Simulation summary

With PET-OMat-S (machine-learned potential), we obtain for Si5C3Ge2 (#44) a formation energy of 0.19 eV per atom.

Calculations on Y3InO6 (#7) with DFT (PBEsol) yield a formation energy of -3.08 eV per atom.

Calculations on Au4Br3Cl (Imm2) with DFT (PBEsol) yield a formation energy of -0.15 eV per atom.

With MACE-MPA-0 (machine-learned potential), we obtain for Rb2TeBrCl5 (#107) a formation energy of -1.38 eV per atom.

With DFT (r2SCAN), we obtain for YScTa2O8 (P2) a formation energy of -3.51 eV per atom.

Calculations on NaNCO (#160) with DFT-LDA yield a formation energy of -1.06 eV per atom. Measurements on NaNCO (R3m) find a formation enthalpy of -405 kJ/mol (298.15 K, critically evaluated thermochemical data).

Calculations on praseodymium sesquioxide (#164) with SevenNet-0 (machine-learned potential) yield a formation energy of -3.33 eV per atom. Measurements on it find a formation enthalpy of -3.78 eV/atom (A-type hexagonal, 298 K).

With DFT (r2SCAN), we obtain for YNb2V4Sn6 (#21) a formation energy of -0.28 eV per atom.

Calculations on ordered Sc0.5Al0.5N (#12) with WC yield a formation energy of -1.85 eV per atom.

Calculations on ordered Sr2Zr0.5Ti0.5MnO6 (#139) with DFT-LDA (remark: not the ground state) yield a formation energy of -3.11 eV per atom.

Calculations on a freestanding sheet of 6H-cadmium(II) iodide (#164) (1-layer slab) with PET-OMat-S+D3(BJ) (machine-learned potential) yield a formation energy of -0.80 eV per atom.

With DFT (PBEsol), we obtain for Ni3Sn4 (#12) (remark: doubtful: it includes the strain energy of another functional's geometry) a formation energy of -0.28 eV per atom. When it is measured, the formation enthalpy is -168 kJ/mol (298 K).